First-principles data

Zr2GeSiO8 in I-4, [100] axis strained uniaxially by -1%; rigid-ion Morse (force field); average volume per atom: 10.2 Å^3/atom
ZrTi6N7 in C2/m; SevenNet-l3i5 (machine-learned potential); average volume per atom: 10.0 Å^3/atom
Ba3CdTa2O9 in P-3m1; SevenNet-0 (machine-learned potential); average volume per atom: 15.1 Å^3/atom
ordered Cd0.5Zn0.5S in P3m1, (0001) in-plane biaxial strain of +1.2%; GGA-PBE; average volume per atom: 23.3 Å^3/atom
ordered Ge0.75Si0.25 in C2/m, (100) in-plane biaxial strain of -1.6%; GGA-PBEsol; average volume per atom: 21.6 Å^3/atom
Ta2O5 in Pbam; MACE-MPA-0 (machine-learned potential) (remark: doubtful: it relaxed to a cell whose proportions differ from the given one's by over 8%); average volume per atom: 17.4 Å^3/atom; vs experiment: Ta2O5 (Pmmm): volume = 12.73 Å³/atom (diffraction)
La2Ti3AuSi4 in P-4m2; LDA; average volume per atom: 18.7 Å^3/atom
Li2GeO3 in Cmc21; PBE+D3(BJ); average volume per atom: 10.6 Å^3/atom; vs experiment: volume = 10.66 Å³/atom (diffraction)
FePtNi2 in Pmm2, +1.5% uniaxial strain along [100]; EAM (force field); average volume per atom: 11.8 Å^3/atom
Na2CuF4 in P21/c; PET-OMat-S (machine-learned potential); average volume per atom: 12.8 Å^3/atom; vs experiment: volume = 12.26 Å³/atom (diffraction)
LiNbO3-type zinc metastannate in R3c; GGA-PBE; average volume per atom: 11.7 Å^3/atom
rhombohedral BaTiO3 in R3m, +1% uniaxial strain along [0001]; PET-OMat-S (machine-learned potential); average volume per atom: 13.7 Å^3/atom; vs experiment: unstrained BaTiO3 (R3m): volume = 12.85 Å³/atom (diffraction)
ScOs2 in P6_3/mmc, [1-100] axis strained uniaxially by +0.5%; PET-OMat-S (machine-learned potential); average volume per atom: 16.9 Å^3/atom
high-temperature tetragonal lanthanum cuprate; MACE-MPA-0 (machine-learned potential); average volume per atom: 13.7 Å^3/atom; vs experiment: La2CuO4 (Cmce): volume = 13.58 Å³/atom (diffraction)
TaMoTe4 in Pm; rev-vdW-DF2; average volume per atom: 25.8 Å^3/atom
In3GaAlSb5 in Cm; SevenNet-l3i5 (machine-learned potential); average volume per atom: 33.8 Å^3/atom
SrZn2Sb2 in P-3m1; GGA-PBEsol; average volume per atom: 26.3 Å^3/atom; vs experiment: volume = 27.06 Å³/atom (diffraction)
InBNP in P3m1, -1.6% biaxial strain in the (0001) plane; PBE+D3; average volume per atom: 13.6 Å^3/atom
ε-silver vanadium oxide, [001] axis strained uniaxially by +1.5%; GGA-PBE; average volume per atom: 12.6 Å^3/atom; vs experiment: unstrained Ag2V4O11 (C2/m): volume = 12.13 Å³/atom (diffraction)
WMo2C3 in P-6m2, [1-100] axis strained uniaxially by -2%; GGA-PBEsol; average volume per atom: 10.1 Å^3/atom
CSi2O6 in C222; LDA; average volume per atom: 11.5 Å^3/atom
trigonal tellurium in P3_121, [11-20] axis strained uniaxially by +1%; PBE+D3; average volume per atom: 34.0 Å^3/atom; vs experiment: unstrained Te (P3121): volume = 33.94 Å³/atom (diffraction)
InBNSb in P3m1; LDA; average volume per atom: 16.8 Å^3/atom
copper(I) selenide in Pn-3m, at 1.5 GPa; GGA-PBE; average volume per atom: 23.5 Å^3/atom; vs experiment: Cu2Se (F-43m) at ambient pressure: volume = 16.60 Å³/atom (diffraction)